DFT results

PET-OMat-S+D3(BJ) (machine-learned potential) run on TiSnS4 [P3m1] (remark: without LO-TO splitting) finished: top optical phonon = 375 cm⁻¹
MACE-MPA-0 (machine-learned potential) run on Hf6N2O [P-31m], at a pressure of 5 GPa finished: volume = 15.0 Å³ per atom
r2SCAN run on W2TaMo3 [P4mm] finished: volume = 16.1 Å³ per atom
HSE06 run on Rh3NiGa2 [P-3m1], [0001], [11-20] shear strain component = +2.25% finished: density of states within about 0.2 eV of the Fermi level = 0.182 states/eV per atom, spin polarisation near the Fermi level = -14.70 %, largest spin moment on one atom = 1.383 μB, energy relative to the unstrained cell = 1.910 meV/atom, shear stress = 2.038 GPa
HSE06 run on PdNi2Zn [P4/mmm] finished: volume = 13.2 Å³ per atom
SCAN run on Al2O3 [R3m] finished: calculated smallest direct gap = 5.086 eV [lab value: Al2O3 (R-3c): band gap 8.8 eV]
PBEsol+DMFT run on MoV2TaC4 [R3m] finished: largest lasting moment of a d shell in the paramagnet = 0.120 μB, largest instantaneous moment of a d shell = 1.750 μB, mass enhancement of the quasiparticles = 1.148
HSE06 run on InHgBi2Sb2 [Pm] finished: volume = 30.7 Å³ per atom
AM05 run on NaNbS3 [R-3] finished: volume = 22.7 Å³ per atom
PBEsol run on TaAu4 [I4/m] finished: volume = 16.9 Å³ per atom
MACE-MPA-0 (machine-learned potential) run on Sr2AgAs [Fm-3m] finished: shear modulus (Hill average) = 16.85 GPa, Young's modulus (Hill average) = 42.68 GPa, elastic constant C11 = 61.75 GPa, elastic constant C12 = 14.77 GPa, elastic constant C44 = 13.46 GPa, Poisson's ratio (Hill average) = 0.266
PBEsol run on Co5Pt [Cmmm] finished: energy of formation = -0.02 eV per atom